DFT results

When cobalt orthovanadate (#2) is calculated with CHGNet 0.3.0 (machine-learned potential), the B_0 is 47 GPa. Experimentally, Co3V2O8 (Cmce) has a bulk modulus of 127 GPa (powder, high-pressure XRD to 9.3 GPa).